DFT results

CaAgIrF6 (space group P-31c) was studied in HSE06, where its theoretical minimum direct band gap equals 3.91 eV, its theoretical band gap with SOC equals 3.53 eV and its theoretical spin-orbit-corrected direct band-gap energy equals 3.53 eV.
Y2O2(CO3) (space group Cmcm) was studied in HSE06, where its theoretical minimum direct band gap equals 6.03 eV and its theoretical band gap with SOC equals 6.03 eV.
AuHgRbS₂ (space group P2/c) was studied in r2SCAN+rVV10, where its theoretical minimum direct band gap equals 2.29 eV and its theoretical band gap with SOC equals 1.77 eV.
Within HSE06, KLiPbSe2 (space group C2/m) is found to have a theoretical minimum direct band gap of 2.15 eV, a theoretical band gap with SOC of 1.88 eV and a theoretical spin-orbit-corrected direct band-gap energy of 1.96 eV.
In experiments on BiSeI (Pnma), the band gap is 1.31 eV (single crystal, optical measurement). In experiments on BiSeI (Pnma), the smallest direct gap is 1.39 eV (film, room-temperature photoluminescence peak). Within HSE06, BiSeI (space group Pnma) is found to have a theoretical minimum direct band gap of 2.20 eV, a theoretical band gap with SOC of 1.39 eV and a theoretical spin-orbit-corrected direct band-gap energy of 1.43 eV.
Mn₂Sr₂OSe₂F₂ (space group I4/mmm) was studied in HSE06, where its theoretical minimum direct band gap equals 3.11 eV.
Within HSE06, Cs₂CmF₆ (space group P-3m1) is found to have a theoretical minimum direct band gap of 2.55 eV and a theoretical band gap with SOC of 2.44 eV.
Mn₂RaO₄ (space group P2₁/m) was studied in HSE06, where its theoretical minimum direct band gap equals 3.18 eV and its theoretical band gap with SOC equals 3.16 eV.
Within HSE06, GaInTe₃ (space group Cc) is found to have a theoretical minimum direct band gap of 1.43 eV, a theoretical band gap with SOC of 1.17 eV and a theoretical spin-orbit-corrected direct band-gap energy of 1.22 eV.
PbK₂O₃ (space group P6₃/mcm) was studied in HSE06, where its theoretical minimum direct band gap equals 2.52 eV, its theoretical band gap with SOC equals 2.42 eV and its theoretical spin-orbit-corrected direct band-gap energy equals 2.52 eV.
In the lab, K2TeBr6 (P21/c) shows an optical gap of 2.17 eV (optical). Within HSE06, K2TeBr6 (space group P4/mnc) is found to have a theoretical minimum direct band gap of 2.97 eV, a theoretical band gap with SOC of 2.53 eV and a theoretical spin-orbit-corrected direct band-gap energy of 2.68 eV.
Within HSE06, Ta₂Rb₄S₁₁ (space group Pca2₁) is found to have a theoretical minimum direct band gap of 2.61 eV, a theoretical band gap with SOC of 2.60 eV and a theoretical spin-orbit-corrected direct band-gap energy of 2.60 eV.
Within HSE06, C14H18BrNO3 (space group P-1) is found to have a theoretical minimum direct band gap of 3.56 eV and a theoretical band gap with SOC of 3.52 eV.
Within HSE06, AuPa(PO4)2 (space group C2/m) is found to have a theoretical minimum direct band gap of 3.06 eV, a theoretical band gap with SOC of 2.64 eV and a theoretical spin-orbit-corrected direct band-gap energy of 2.67 eV.
C₇H₁₄N₂O₄ (space group P-1) was studied in HSE06, where its theoretical minimum direct band gap equals 5.99 eV and its theoretical band gap with SOC equals 5.98 eV.
Within HSE06, SrZnS₂O₈ (space group R-3) is found to have a theoretical minimum direct band gap of 7.62 eV and a theoretical band gap with SOC of 7.40 eV.
Within r2SCAN+rVV10, BiTeSe (space group C2/m) is found to have a theoretical minimum direct band gap of 0.47 eV and a theoretical band gap with SOC of 0.22 eV.
Within HSE06, TiInCs₂Cl₆ (space group Immm) is found to have a theoretical minimum direct band gap of 2.52 eV.
Sr4Mn3O10 (space group I4/mmm) was studied in HSE06, where its theoretical minimum direct band gap equals 1.94 eV.
cubic Rb₂HgC₄N₄ was studied in HSE06, where its theoretical minimum direct band gap equals 7.49 eV, its theoretical band gap with SOC equals 7.41 eV and its theoretical spin-orbit-corrected direct band-gap energy equals 7.46 eV.
Within HSE06, GaTm₃O₆ (space group Cmc2₁) (remark: 4f levels left out) is found to have a theoretical minimum direct band gap of 5.46 eV.
Within HSE06, VSnInF₆ (space group P1) is found to have a theoretical minimum direct band gap of 3.08 eV and a theoretical band gap with SOC of 3.00 eV.
Within HSE06, Ca2B2O5 (space group P-1) is found to have a theoretical minimum direct band gap of 6.80 eV and a theoretical band gap with SOC of 6.52 eV.
C18H9N5 (space group P-1) was studied in r2SCAN+rVV10, where its theoretical minimum direct band gap equals 1.76 eV.